Simulation summary

compound & symmetry & system & functional & remark & computed E$_g$ (direct) [eV] & experimental value \\
\hline
BaAuBiSe$_3$ & P2$_1$/m & - & WC & doubtful: the cell's symmetry or starting geometry may have kept it from a lower structure & 0.662 & - \\
Mg$_5$CdS$_6$ & C2/m & (010) face, 5.5 Å thick & DFT-LDA & - & 0.223 & - \\
LiAlSe2 (lithium aluminum diselenide) & I-42d, No. 122 & - & HSEsol & - & 3.866 & LiAlSe2 (Pna21): band gap 3.6 eV (powder, optical band gap) \\
Ga$_5$N$_2$PAs$_2$ & R3m & (11$\bar{2}$0) face, 7.3 Å thick & HSE & - & 1.671 & - \\
InAlO$_3$ & R3c & (11$\bar{2}$0) face, 7.7 Å thick & HISS & - & 4.309 & - \\
CaLa2ZrO6 & P21/c & (010) surface, 12.0 Å film & HSE & - & 4.681 & - \\
BSe & R3m & two-dimensional (2D) nanosheet, 2 monolayers & HISS & - & 4.485 & - \\
SrZnO$_2$ & Pnma & - & HSE & - & 3.848 & SrZnO2 (Pnma): band gap 3.95 eV (nanostructure, optical absorption edge) \\
LaSF & P-6m2 & (11-20) surface, 12.3 Å film & HSE & - & 2.826 & bulk LaSF (tetragonal, PbFCl type, P4/nmm): optical gap 3.0 eV (diffuse reflectance) \\
InAl$_2$PSb$_2$ & P3m1 & (11$\bar{2}$0) face, 4.3 Å thick & MS-B86bl & - & 1.869 & - \\
BaSe$_2$S & P$\bar{4}$2$_1$m & (100) face, 3.5 Å thick & PBEsol+D3(BJ) & - & 0.691 & - \\
SnAs & R3m & two-dimensional (2D) nanosheet, 1-layer slab & HSEsol+SOC & - & 1.787 & - \\